compound	space group	system	method	remark	result	experimental value
BiTaSe4	#8	+2% biaxial strain parallel to (100)	PBE+D3(BJ)	-	maximum distance from Se to its first-shell neighbors 2.971 angstrom; εzz (z normal to the (100) plane) -1.302 %	-
HfTi2MoN4	P3m1	at 4.5 GPa	LDA	-	mean density of states in a window of roughly ±0.2 eV centred on EF 0.578 states/eV per atom	-
Cd2SnGeO6	#146	-0.5% biaxial strain parallel to (0001)	GGA-PBE	-	electron band mass 0.14 m0	-
In2GaN2Sb	P3m1	-	GGA-PBEsol	-	mass per unit volume 6.781 g/cm3; mean NN distance 2.167 angstrom; unit-cell edge length a 3.291 angstrom; unit-cell parameter c 11.73 angstrom; average N-site bond length (4 nearest neighbors) 2.050 angstrom	-
Sn2SSe3	P-3m1	+1% biaxial strain in the (0001) plane	LDA	-	computed min. direct gap 0.809 eV	-
Y2ScInN4	R3m	-1.5% biaxial strain in the (0001) plane	LDA	-	computed VBM–CBM gap 0.6 eV	-
Hf2NbO6	#164	-	MACE-MPA-0 (machine-learned potential)	without LO-TO splitting	highest optical phonon frequency at Γ 595 1/cm	-
BaBe3O4	P-62c	-	revPBE	-	elastic stiffness constant C33 244.7 GPa; elastic stiffness constant C44 52.99 GPa; νH 0.256; polycrystalline longitudinal elastic wave velocity vl 7.269 km/s; speed of sound (shear waves, polycrystal) 4.161 km/s; Debye temperature (elastic) 614.4 K	-
Fe3Pt4Ni5	#38	+3% biaxial strain parallel to (010)	EAM (force field)	-	strain energy per atom 18.28 meV atom⁻¹; average in-plane normal stress (+ tensile, − compressive) 7.992 GPa	-
Ti2SiGe	#47	-	GGA-PBEsol	doubtful	DOS at the Fermi level 0.525 states/eV per atom	-
wurtzite MgO	-	-	LDA	-	V/N 11 Å³ per atom	MgO (Fm-3m): volume 9.34 Å³/atom (300 K, diffraction)
Mg3CdZn2O6	#8	-	GGA-PBEsol	-	enthalpy of formation -2.0 eV per atom	-
H2NiO2	#156	-	rev-vdW-DF2	not the ground state	largest local spin magnetic moment μ_spin 1.545 μB; ΔE relative to P-3m1 229.4 meV atom⁻¹	H2NiO2 (beta, brucite type, P-3m1): ordered moment 2 μB (powder, for Ni, neutron diffraction)
BN	#187	WC-type input structure	rev-vdW-DF2	-	mass per unit volume 3.489 g/cm3; mean NN distance 1.812 angstrom; unit-cell edge length a 2.472 angstrom; unit-cell parameter c 2.232 angstrom; shortest B nearest-neighbor distance 1.812 angstrom	BN (cubic, F-43m): density 3.49 g/cm³ (polycrystal, compact pressed at 2440 C, no residual graphitic BN, water immersion)
Ta3VW2N6	#25	+3% biaxial strain parallel to (001)	r²SCAN	-	V/N 11 Å³ per atom	-
MgCoO2	R-3m	at 4 GPa	GGA-PBEsol	-	magnetic moment 0.8 μB per atom	-
AuCu3In4	#10	-	GGA-PBEsol	-	enthalpy of formation 0.0 eV per atom	-
PtCu2	#164	+1.5% (0001) biaxial strain, out-of-plane dimension fixed	GGA-PBE	-	lowest q = 0 optical phonon frequency ν_opt (minus sign if imaginary) 75.56 1/cm	-
rock-salt AgCl	#225	-3% biaxial strain parallel to (110)	MACE-MPA-0 (machine-learned potential)	-	V/N 22 Å³ per atom	unstrained AgCl (Fm-3m): volume 21.33 Å³/atom (diffraction)
RhCuAl2	#123	-	SevenNet-0 (machine-learned potential)	doubtful: it relaxed to a cell whose proportions differ from the given one's by over 8%	K0 164 GPa	-
Sr2Hf2Pb2Bi	#9	-	GGA-PBE	-	minimum first-shell distance around Bi 3.024 angstrom; maximum distance from Bi to its first-shell neighbors 3.402 angstrom	-
Ba3WS6	#225	-	GGA-PBEsol	-	enthalpy of formation -1.3 eV per atom	-
Li2SrNb2O7	I4/mmm	+1.5% uniaxial strain along [001], other dimensions held	GGA-PBE	-	direction-averaged hole mass mh (harmonic mean) 1.775 m0; strain energy per atom 0.569 meV atom⁻¹; uniaxial tensile stress (negative in compression) 1.443 GPa	-
Cd4S3Te	Cm	at 4 GPa	GGA-PBEsol	doubtful: it relaxed to a cell whose proportions differ from the given one's by over 8%	direction-averaged hole mass mh (harmonic mean) 0.303 m0	-